1. W4GeSi7 (P4mm): DFT (r2SCAN) formation enthalpy -0.24 eV atom⁻¹
2. Tl2S (P63/mmc): optB86b-vdW magnetization M 0.00 μB per atom
3. ZnIr2Se4 (Fd-3m): DFT (r2SCAN) bulk modulus K 101 GPa
4. Ti3O4(TeO3)2 (P-1): hybrid DFT (HSE06) formation enthalpy -2.27 eV atom⁻¹
5. Mg4HgS5 (R3m): hybrid DFT (HSE06) computed bandgap energy 2.28 eV
6. BaTa4O6 (P4/mmm), spin-orbit: if heavy: the bands' velocities (r²SCAN, with PBEsol's spin-orbit correction) ħω_p (r2SCAN, incl. any SOC correction) 3.01 eV
7. Ti3Co3BeB2 (P-62m), (11-21) surface, no spin: DFT (PBEsol) specific surface energy 3.02 J m⁻²
8. α-VO(SO4) (P4/n): r²SCAN+U mean sound velocity (Debye average) 3.89 km/s, maximum sound velocity over all directions 7.83 km/s, slowest speed of sound in any crystal direction 2.74 km/s, characteristic acoustic impedance of the polycrystalline material 20.5 MRayl, minimum lattice thermal conductivity at 300 K (Cahill model) 1.25 W/mK
9. Sn13O24 (P42/m): DFT (r2SCAN) ρ_calc 6.73 g/cm³, decomposition energy ΔEd (compound minus competing phases) 17 meV/atom, cohesive energy per atom 4.79 eV atom⁻¹
10. Pd3Te2 (Cmcm): DFT (r2SCAN) bulk modulus K 115 GPa
11. BaPbHf2(BO3)4 (P-1): DFT (r2SCAN) ρ_calc 6.13 g/cm³, decomposition energy ΔEd (compound minus competing phases) 6 meV/atom, cohesive energy per atom 6.79 eV atom⁻¹
12. Ba4Al4Ge3Si (P63/mmc): r²SCAN with the coupling to phonons Sommerfeld coefficient γ (r2SCAN, SOC-corrected where applicable) 24.30 mJ/(mol K²)
13. Bi2Ge2Te5 (P-3m1): HSE06, intrinsic part, bands filled at 300 K intrinsic spin Hall conductivity calculated with HSE06 -6 ħ/e S/cm, collinear spin Hall conductivity from HSE06 with spins parallel to the spin current 5 ħ/e S/cm
14. LiCuO2 (C2/m): Meep, on r²SCAN+U with the gap of HSE06 polarization extinction ratio (PER) of the wire grid at 365 nm 7.9 dB, pass-axis transmittance of the wire grid at 365 nm 84 %
15. Rb3CuO2F2 (Immm), (001) surface: r²SCAN+rVV10 ionisation energy 2.70 eV
16. CuZn2Te2I (P3m1): HSEsol formation enthalpy -0.50 eV atom⁻¹
17. CAsOF7 (Cm): BSE on r²SCAN C K-edge XLD 29.40 Mb, energy of the first C K-edge peak below the conduction band minimum (BSE) 7.4 eV
18. BaPbHf2S6 (Pmn21): HSEsol (remark: without LO-TO splitting) highest-frequency Γ mode without LO–TO splitting 433 cm^-1
19. Ge2Si5As (P-3m1): r²SCAN+D4 volume per atom 21.3 A^3/atom
20. Ga2SnTe4 (I422): r²SCAN+rVV10 ρ_calc 5.92 g/cm³, decomposition energy ΔEd (compound minus competing phases) 61 meV/atom, cohesive energy per atom 3.09 eV atom⁻¹
21. scheelite-type LuVO4: AMSET without the carriers' screening of phonons (r²SCAN's bands fitted to HSE06's, with spin-orbit coupling) POP share of the total electron scattering rate at 900 K (pure crystal) 100 %, AMSET peak σS² along the most favourable axis divided by σS² along the least favourable axis at equal n-type doping and 900 K 4.0, n-type PF_max at 900 K (AMSET, best axis) 3.3 μW/(cm K²), electrical conductivity at an electron concentration of 10¹⁹ cm⁻³ and 900 K (AMSET) 1 S/cm, μe (n = 10¹⁹ cm⁻³, 900 K, AMSET) 1 cm² V⁻¹ s⁻¹
22. Li2Nb2Rh2TlIn (P-4m2): r²SCAN+rVV10 formation enthalpy -0.33 eV atom⁻¹
23. Ba4Ca2NdAgHf8O24 (Pm): DFT (r2SCAN) bulk modulus K 164 GPa
24. CaSi2B2O8 (P-3): DFT (r2SCAN) volume per atom 10.7 A^3/atom; vs measured: CaSi2B2O8 (Pnma): volume 10.46 Å³/atom (diffraction)